PBEsol predicts that the Ta₄V (010) surface [Fmmm, no. 69] (4.6-Å-thick slab) has a DOS within ~0.2 eV of EF of 1.428 states/eV per atom.
PBEsol predicts that Zr substituting for Sc in ScAlO3 [R3c] (12.5% Zr) has a computed width of the largest electronic gap close to EF of 4.647 eV and a computed E_LUMO − E_HOMO of 0.000 eV.
SevenNet-0+D3(BJ) (machine-learned potential) predicts that AuAlSe₂ [Pmn2₁, no. 31] has a formation energy per atom of -0.48 eV atom⁻¹.
SevenNet-0 (machine-learned potential) predicts that a neutral N vacancy (next to 2 Ge and 1 Si) in GeSiN2O [Cm] (30-atom cell, from the pure elements) has a formation energy E_f of 2.79 eV.
r2SCAN+rVV10 gives the (10-10) surface of δ′-NbN [P63/mmc] (10.1 Å film) a computed E_gap of 0.00 eV. In experiments on bulk NbN (δ, cubic, Fm-3m), the band gap is 0 eV (a metal, no gap).
MACE-MPA-0 (machine-learned potential) gives the pyrite-type PdSe₂ (001) surface (6.3-Å-thick slab) a surface energy σ of 0.17 J m-2.
PW91 predicts that the (110) surface plane of metacinnabar (HgS) (12.5-Å-thick slab) has a valence band maximum below the vacuum level of 5.43 eV. When HgS (phase not stated) is measured, the ionisation energy is 5.9 eV (photoelectric threshold).
PBE+D3 predicts that AgInI₄ [P2/m, no. 10] (remark: without LO-TO splitting) has a highest phonon wavenumber at q = 0 (without LO–TO splitting) of 153 1/cm.
PBEsol gives Co₂NiRuSi₈ [Fmmm, no. 69] a cell parameter a of 7.576 Å, a b-axis lattice constant of 7.576 Å and a unit-cell parameter c of 11.01 Å.
PBE+D4 gives the (11-20) surface of BaSrNF [R3m] (7.7 Å film) a computed direct band gap of 0.668 eV.
HSE06 gives a nanosheet of BiSbSeTe₂ [R3m, no. 160] (3 ML) (remark: doubtful) a valence band maximum below the vacuum level of 5.77 eV.
PBEsol gives a neutral Sb interstitial in AuCuSb [Pmm2] (24-atom cell) a DOS within ~0.4 eV of EF of 0.351 states/eV per atom.
PBE+D3(BJ) predicts that AlNbTe4 [P2/m] has a V/N of 26.5 Å^3/atom.
rev-vdW-DF2 gives SnO [Pmn2₁, no. 31] a V/N of 19.0 Å^3/atom. In experiments on SnO (P4/nmm), the volume is 17.46 Å³/atom (diffraction).
PBE predicts that a (110) slab of PdHg (t ≈ 11 Å, outermost Hg atoms replaced with Fe) (remark: doubtful) has a DOS within ~0.2 eV of EF of 0.857 states/eV per atom.
LDA predicts that a neutral vacancy on the strontium sublattice in Sr₂HfSnO₆ [I4/m, no. 87] (simulation box of 30 atoms) has a cell spin magnetic moment of 1.925 μB and a maximum local spin moment of 0.183 μB.
MACE-MPA-0 (machine-learned potential) gives a nanosheet of monoclinic MoTe₂ (1L) (remark: doubtful: it includes the strain energy of another functional's geometry) a formation energy per atom of -0.27 eV atom⁻¹.
PBE predicts that the LiCuClBr (11-20) surface [P3m1, no. 156] (9.7-Å-thick slab) has a valence band maximum below the vacuum level of 5.14 eV.
PBEsol predicts that the rock-salt MgO (001) surface (10.5-Å-thick slab) has a valence band maximum below the vacuum level of 5.27 eV. When MgO (Fm-3m) is measured, the ionisation energy is 9.1 eV (UPS).
PBE gives SbPbAsO₆ [P312, no. 149] a bulk modulus B0 of 100 GPa.
r2SCAN predicts that Au₃In [Pmmn, no. 59] has a DOS within ~0.2 eV of EF of 0.289 states/eV per atom.
PBE gives Ga2NP [P3m1] a DOS within ~0.2 eV of EF of 0.084 states/eV per atom.
PBEsol gives the Nb₂Se₃ (010) surface [P2₁/m, no. 11] (6.9-Å-thick slab) (remark: doubtful: it includes the strain energy of another functional's geometry) a surface energy σ of 0.94 J m-2.
LDA gives WSSe [R3m, no. 160] a computed E_gap of 0.81 eV. Experiment gives WSSe (R3m) an optical gap of 1.77 eV (film, 1 layer, 295 K, micro-photoluminescence peak).
r2SCAN gives HfZr2TiO8 [Amm2] a V/N of 10.9 Å^3/atom.
PBE+D3(BJ) predicts that zinc-blende GaAs has a GH of 41.39 GPa, a modulus of elasticity (Hill average) of 103.6 GPa, a c11 of 107.6 GPa, a c12 of 50.54 GPa, a c44 of 53.14 GPa and a Poisson's ratio νH in the Hill approximation of 0.252. As measured, it has a shear modulus of 46.6 GPa, a Young's modulus of 117 GPa, a C11 of 118.8 GPa (zinc blende), a C12 of 53.72 GPa (β-ZnS type, single crystal, 298 K), a C44 of 59.4 GPa (zinc blende, 300 K) and a Poisson's ratio of 0.244 (isotropic average of measured elastic constants).
LAK gives HfZr₂CN₂ [P3m1, no. 156] a DOS within ~0.4 eV of EF of 0.284 states/eV per atom.
PBEsol predicts that the (110) surface of C [Fd-3m] (11.4 Å film, hydrogen-capped) (remark: doubtful: it includes the strain energy of another functional's geometry) has a surface energy referenced to the bulk and molecular H₂ of -0.835 J m-2.
PBE predicts that a (001) slab of AuGa (ca. 10 Å thick) has a DOS within ~0.2 eV of EF of 0.473 states/eV per atom.
PBEsol predicts that La₂O₃ [C2/m, no. 12] (with -4.5% equibiaxial strain applied parallel to (11-20)) has a cell parameter a of 6.459 Å, a b-axis lattice constant of 4.100 Å and a unit-cell parameter c of 5.764 Å.
PET-MAD-S 1.6 (machine-learned potential) predicts that β-ZnP2 [P21/c] has a V/N of 19.6 Å^3/atom. Measurements on ZnP2 (P43212) find a volume of 19.82 Å³/atom (diffraction).
PBEsol gives the LiMnPO₄ (100) surface [I-4, no. 82] (7.2-Å-thick slab) a maximum local spin moment of 3.829 μB.